Within DFT-r2SCAN, Tl$_2$VF$_6$ [Fm$\bar{3}$m, No. 225] (uniaxially strained by +0.8% along [111]) is found to have a volume of 17.2 Å³/atom.

OsOCl$_2$ [Immm, No. 71] was studied in vdW-DF3-opt2, where its volume equals 18.2 Å³/atom.

Within HISS+SOC, La$_3$SbBiAs [C2/c, No. 15] (at 1.5 GPa) is found to have a volume of 32.8 Å³/atom.

GaAlBAs$_3$ [P3m1, No. 156] (biaxially strained by +3% in the (0001) plane) was studied in DFT-r2SCAN, where its volume equals 20.8 Å³/atom.

NaSrP [P4/nmm] was studied in PET-OMat-S (machine-learned potential), where its volume equals 33.3 Å³/atom.

Nb$_2$Ta [C2/m, No. 12] was studied in SevenNet-l3i5 (machine-learned potential), where its volume equals 18.3 Å³/atom.

Within PET-OMat-S (machine-learned potential), Ag$_3$Sb [Pmmn, No. 59] (biaxially strained by +0.75% in the (010) plane) is found to have a volume of 19.9 Å³/atom. In the lab, unstrained Ag3Sb (Pmmn) shows a volume of 19.03 Å³/atom (diffraction).

Ni$_2$CuAl [I4/mmm, No. 139] (biaxially strained by +1% in the (001) plane) was studied in DFT (LDA), where its volume equals 10.9 Å³/atom.

tetragonal Ru$_2$Ge$_3$ was studied in DFT-r2SCAN, where its volume equals 15.3 Å³/atom. Experiment gives Ru2Ge3 (P-4c2) a volume of 14.76 Å³/atom (diffraction).

Within DFT-HSE06, MoSi2-type Au2Al [I4/mmm] is found to have a volume of 16.4 Å³/atom.

Be$_3$ZnTe$_4$ [P$\bar{4}$3m, No. 215] was studied in DFT-r2SCAN, where its volume equals 24.1 Å³/atom.

Within r2SCAN+SOC, Ba$_2$ScO$_3$ [Immm, No. 71] (uniaxially strained by +1.5% along [001]) is found to have a volume of 18.6 Å³/atom.

CaAgZnSi$_2$ [I$\bar{4}$m2, No. 119] (biaxially strained by +3% in the (001) plane) was studied in DFT (LDA), where its volume equals 18.2 Å³/atom.

Within PET-MAD-S 1.6 (machine-learned potential), ordered Mg$_{0.5}$Cd$_{0.5}$Se [P1, No. 1] is found to have a volume of 26.9 Å³/atom.

LiScRhSb [F$\bar{4}$3m, No. 216] was studied in DFT-HSE06, where its volume equals 16.2 Å³/atom.

Cd2B [P-3m1] was studied in DFT-PBEsol, where its volume equals 15.8 Å³/atom.

Within DFT-PBEsol, Fr$_2$NbOF$_5$ [I4mm, No. 107] is found to have a volume of 22.5 Å³/atom.

Ba$_2$AuIn$_3$ [Cm, No. 8] was studied in DFT-PBEsol, where its volume equals 29.6 Å³/atom.

Within DFT-r2SCAN, Si4GeSn3 [Pmm2] (at 0.5 GPa) is found to have a volume of 25.3 Å³/atom.

OF$_2$ [I4$_1$/amd, No. 141] (at 2 GPa) was studied in r2SCAN+D3(BJ) (remark: doubtful: two programs disagree under rVV10), where its volume equals 13.6 Å³/atom.

Within DFT-PBEsol, MoN [P6$_3$/mmc, No. 194] (biaxially strained by +2.4% in the (11$\bar{2}$0) plane) is found to have a volume of 10.1 Å³/atom. In the lab, unstrained MoN (P63mc) shows a volume of 10.01 Å³/atom (diffraction).

Within r2SCAN+SOC, LaPt$_2$AgSi$_2$ [P$\bar{3}$m1, No. 164] is found to have a volume of 18.7 Å³/atom.

Within BEEF-vdW, NiPtPd$_8$Bi$_2$ [C2/m, No. 12] is found to have a volume of 17.0 Å³/atom.

Ge5Si [I-4m2] was studied in GFN1-xTB (tight binding), where its volume equals 23.9 Å³/atom.